Computed values

When RuB2 (Pmmn) (+1.6% biaxial strain in the (001) plane) is calculated with r²SCAN, the lowest optical phonon at the zone centre (negative if imaginary) is 131.8 cm⁻¹.

When matlockite-type SrFCl (P4/nmm) ([100] axis strained uniaxially by +1.5%) is calculated with PBEsol, the lowest optical phonon at the zone centre (negative if imaginary) is 103.4 cm⁻¹, the mean electronic relative permittivity is 2.983 and the long-wavelength refractive index (mean over directions) is 1.727. Experimentally, unstrained SrFCl (tetragonal, P4/nmm) has a refractive index of 1.651 (at 589 nm, in the basal plane). Experimentally, unstrained SrFCl (P4/nmm) has an electronic permittivity of 2.71 (in the basal plane).